rev-vdW-DF2 gives trigonal Ti₂SSe₃ (#156) a Hill-averaged shear modulus GH of 17.65 GPa, an E_VRH of 46.36 GPa, a c11 of 128.7 GPa, a c12 of 43.56 GPa, a c13 of 15.74 GPa and a c33 of 38.86 GPa.
GGA-PBEsol predicts that LaTiAl4 (P6/mmm) (+1.5% uniaxial strain along [11-20]) has a density of states within about 0.2 eV of the Fermi energy of 0.624 states/eV per atom, a strain energy of 1.903 meV per atom and a uniaxial stress (+ tensile, − compressive) of 2.049 GPa.
GGA-PBE predicts that HfZrGe2O8 (I-4) (-4.5% biaxial strain in the (001) plane) has a reciprocal of the direction-averaged inverse hole effective mass of 1.570 mₑ and a mean in-plane stress (negative in compression) of -22.43 GPa.
PBE+D3(BJ) gives trigonal BaCd₂P₂ (#164) (-2.4% biaxial strain parallel to (0001)) a calculated Eg of 0.70 eV. When unstrained BaCd2P2 (P-3m1) is measured, the band gap is 1.51 eV (extrapolated with Varshni's formula, for 0 K, by photoluminescence).